First-principles data

Zn2SnGeO6 in R3
functional: SevenNet-l3i5 (machine-learned potential)
bulk modulus K: 179 GPa

Ca3ZnO4 in Pm-3m
functional: rigid-ion Morse (force field)
bulk modulus K: 125 GPa

HfSn3S7Se in Pm
functional: optB88-vdW
bulk modulus K: 34 GPa

Al2Ga2SiO8 in C2/m
functional: MACE-MPA-0 (machine-learned potential)
bulk modulus K: 173 GPa

Na2Cd3Te4 in P-43m
functional: PET-OMat-S (machine-learned potential)
bulk modulus K: 26 GPa

MgCdS2O8 in Amm2
functional: SevenNet-l3i5 (machine-learned potential)
bulk modulus K: 58 GPa

NbC in Fm-3m, same cell size and shape as VC
functional: SevenNet-0 (machine-learned potential)
bulk modulus K: 615 GPa
experimental value: unstrained NbC (NaCl type, Fm-3m): bulk modulus 311 GPa

Mg4Hf2SiGeN8 in P1
functional: SevenNet-l3i5 (machine-learned potential)
bulk modulus K: 141 GPa

ordered Hf0.75Ti0.25N in Pm-3m
functional: revPBE
bulk modulus K: 260 GPa

BaCaHf2O6 in P4/mmm
functional: r2SCAN
bulk modulus K: 173 GPa

Mg3PSb in Pmm2
functional: PET-OMAD-S (machine-learned potential)
bulk modulus K: 44 GPa

zinc-blende Si0.5Ge0.5
functional: PBEsol
bulk modulus K: 81 GPa

cubic CaTiO3 in Pm-3m
functional: PBEsol
bulk modulus K: 189 GPa
experimental value: CaTiO3 (perovskite, Pnma): bulk modulus 177 GPa (isotropic aggregate)

ordered In0.5Ga0.5P in P3m1
functional: PBEsol
bulk modulus K: 73 GPa

face-centered cubic Co
functional: optB86b-vdW
bulk modulus K: 234 GPa
experimental value: bulk modulus 182 GPa (300 K)

Ba2ZrSnO6 in P4/mmm
functional: MACE-MPA-0 (machine-learned potential)
bulk modulus K: 141 GPa

Sr2TiMnO6 in P4/mmm
functional: PET-OMat-S (machine-learned potential)
remark: not the ground state
bulk modulus K: 146 GPa

Cd6As3P in R-3m
functional: MACE-MPA-0 (machine-learned potential)
bulk modulus K: 49 GPa

RbCdSb in P4/nmm, same cell size and shape as KCdSb
functional: PBEsol
bulk modulus K: 33 GPa

Cs5RbCl6 in P2/m
functional: PET-MAD-S 1.6 (machine-learned potential)
bulk modulus K: 18 GPa

Mg2CdCaO4 in Cm
functional: SevenNet-0 (machine-learned potential)
bulk modulus K: 86 GPa

PdFe3 in Fm-3m
functional: PBEsol
bulk modulus K: 196 GPa

ordered MgS0.8Se0.2 in Imm2
functional: SevenNet-0+D3(BJ) (machine-learned potential)
bulk modulus K: 55 GPa

Ga5InAs6 in P3m1
functional: PET-OMat-S (machine-learned potential)
bulk modulus K: 56 GPa